{"compound": "w-BN", "space_group": "P63mc", "system": "+2% biaxial strain in the (10-10) plane", "method": "GW (G0W0 from PBE)", "calculated bandgap [eV]": 6.72, "experimental value": "unstrained BN (phase not stated): band gap = 6.4 eV (300 K, indirect)"}
{"compound": "pyroxene NaVGe₂O₆", "method": "PBE+U", "net magnetization [μ_B/atom]": 0.20}
{"compound": "TiNbN₂", "space_group": "#123", "system": "-1.6% biaxial strain in the (001) plane", "method": "DFT (PBEsol)", "density of states within about 0.2 eV of the Fermi energy [states/eV per atom]": 0.442, "average electron speed at the Fermi level [10⁵ m/s]": 7.973, "total energy per atom referenced to zero strain [meV atom⁻¹]": 12.25, "average in-plane stress (tensile positive) [GPa]": -12.66}
{"compound": "YLaSiGeO₇", "space_group": "#1", "method": "DFT (r2SCAN)", "average electron effective mass [m_0]": 0.51}
{"compound": "Sc2TiSiO7", "space_group": "Cm", "system": "-0.5% uniaxial strain along [100]", "method": "optB88-vdW", "calculated bandgap [eV]": 4.11}
{"compound": "rock salt silver(I) chloride", "system": "+2% biaxial strain in the (001) plane, other dimensions held", "method": "DFT (LDA)", "lowest optical-branch frequency at the BZ center (negative for an imaginary mode) [cm⁻¹]": 102.5, "average ε∞": 5.629, "zero-frequency electronic refractive index (directional average)": 2.373, "experimental value": "unstrained AgCl (Fm-3m): electronic permittivity = 4 (table mostly at 300 K), refractive index = 2.0965 (at 500 nm, 297.05 K)"}
{"compound": "Na₄TiP₂O₉", "space_group": "#67", "method": "PET-OMAD-S (machine-learned potential)", "lowest optical-branch frequency at the BZ center (negative for an imaginary mode) [cm⁻¹]": -105.0}
{"compound": "calcite-type strontium carbonate", "space_group": "#167", "system": "-3% uniaxial strain along [1-100]", "method": "DFT (PBEsol)", "calculated lowest direct bandgap [eV]": 4.821}
{"compound": "HfSiC₂", "space_group": "#160", "method": "DFT (PBE)", "V/N [Å³/atom]": 13.3}
{"compound": "PbSi₃C₂Ge₂", "space_group": "#156", "method": "rVV10", "V/N [Å³/atom]": 17.2}
{"compound": "Ba2InSbTe5", "space_group": "Cmc21", "method": "DFT (PBEsol)", "calculated lowest direct bandgap [eV]": 0.794}
{"compound": "Mo₂ReS₆", "space_group": "#8", "system": "-4.5% biaxial strain in the (001) plane, other dimensions held", "method": "DFT (PBE)", "density of states within about 0.2 eV of the Fermi energy [states/eV per atom]": 0.299}
{"compound": "MgLi₂", "space_group": "#227", "system": "+2% biaxial strain in the (001) plane, other dimensions held", "method": "MEAM (force field)", "lowest optical-branch frequency at the BZ center (negative for an imaginary mode) [cm⁻¹]": -112.5}
{"compound": "Nb₃Te₄", "space_group": "#176", "system": "-2% uniaxial strain along [1-100]", "method": "DFT (r2SCAN)", "density of states within about 0.4 eV of the Fermi energy [states/eV per atom]": 0.385, "total energy per atom referenced to zero strain [meV atom⁻¹]": 2.411, "σ (uniaxial, tension positive) [GPa]": -1.430}
{"compound": "ScAlN₂", "space_group": "#33", "system": "-1.5% biaxial strain in the (100) plane", "method": "DFT (PBEsol)", "lattice parameter along the a axis [angstrom]": 5.910, "lattice parameter b [angstrom]": 6.747, "calculated density [g/cc]": 3.530, "mean nearest-neighbour distance [angstrom]": 1.924, "shortest N nearest-neighbour distance [angstrom]": 1.865, "distance from N to its farthest first-shell neighbor [angstrom]": 2.166}
{"compound": "Zn2SSe", "space_group": "P-4m2", "system": "+2% biaxial strain in the (001) plane", "method": "DFT (PBE)", "V/N [Å³/atom]": 22.2}
{"compound": "In₂PSb", "space_group": "#115", "method": "DFT (PBEsol)", "lowest optical-branch frequency at the BZ center (negative for an imaginary mode) [cm⁻¹]": 43.34}
{"compound": "lithium niobite", "space_group": "#194", "system": "at 1.5 GPa", "method": "DFT (PBE)", "average electron effective mass [m_0]": 1.71}
{"compound": "zircon-type LuVO4", "space_group": "I41/amd", "system": "+3% uniaxial strain along [001]", "method": "HSEsol", "calculated bandgap [eV]": 4.25, "experimental value": "unstrained LuVO4 (I41/amd): band gap = 3.79 eV (normal-incidence reflectance maximum)"}
{"compound": "Rb₄PtPd", "space_group": "#166", "method": "PBEsol0", "calculated lowest direct bandgap [eV]": 1.982}
{"compound": "awaruite (Ni₃Fe)", "method": "SevenNet-l3i5 (machine-learned potential)", "E_f [eV per atom]": -0.09}
{"compound": "Cs₃MgBr₅", "space_group": "#140", "method": "SevenNet-0 (machine-learned potential)", "E_f [eV per atom]": -1.84}
{"compound": "ZrTiO4", "space_group": "P2/c", "method": "rigid-ion Morse (force field)", "remark": "without LO-TO splitting", "highest Γ-point phonon frequency [cm⁻¹]": 919, "experimental value": "ZrTiO4 (alloy, Pbcn): highest zone-centre phonon = 799 cm⁻¹ (Raman spectroscopy)"}
{"compound": "B3P2Sb", "space_group": "Cmc21", "method": "hybrid DFT (HSE06)", "calculated bandgap [eV]": 1.16}
{"compound": "MoAl₅", "space_group": "#167", "method": "r2SCAN+rVV10", "density of states within about 0.4 eV of the Fermi energy [states/eV per atom]": 0.235}
{"compound": "SrCaTi₂O₆", "space_group": "#65", "system": "+2% biaxial strain in the (001) plane", "method": "DFT (r2SCAN)", "V/N [Å³/atom]": 11.9}
{"compound": "LiSr3TaO6", "space_group": "R-3c", "method": "SevenNet-l3i5 (machine-learned potential)", "V/N [Å³/atom]": 14.5}
{"compound": "PtPd₃Ge₄", "space_group": "#6", "method": "DFT (PBEsol)", "lattice parameter along the a axis [angstrom]": 5.719, "lattice parameter b [angstrom]": 3.620, "lattice parameter c [angstrom]": 6.156, "calculated density [g/cc]": 10.49, "mean nearest-neighbour distance [angstrom]": 2.484, "β angle of the conventional unit cell [°]": 90.02}
{"compound": "RuNbO₄", "space_group": "#65", "system": "+1% biaxial strain in the (001) plane", "method": "SevenNet-0 (machine-learned potential)", "total energy per atom referenced to zero strain [meV atom⁻¹]": 1.387, "average in-plane stress (tensile positive) [GPa]": 1.903}
{"compound": "Si₃Ge₂Sn", "space_group": "#44", "system": "-1.6% uniaxial strain along [100]", "method": "GFN1-xTB (tight binding)", "V/N [Å³/atom]": 24.1}
{"compound": "rock salt rubidium iodide", "space_group": "#225", "method": "DFT (PBEsol)", "calculated density [g/cc]": 3.626, "mean nearest-neighbour distance [angstrom]": 3.650, "lattice parameter along the a axis [angstrom]": 7.300, "avg. NN distance at the I site (6 neighbors) [angstrom]": 3.650, "experimental value": "density = 3.55 g/cm³ (cubic, 298 K), a = 7.34 Å (298 K)"}
{"compound": "Fe₅Co₄Pd", "space_group": "#83", "system": "-1.6% uniaxial strain along [110]", "method": "PET-OMat-S (machine-learned potential)", "total energy per atom referenced to zero strain [meV atom⁻¹]": 0.655, "σ (uniaxial, tension positive) [GPa]": -1.067}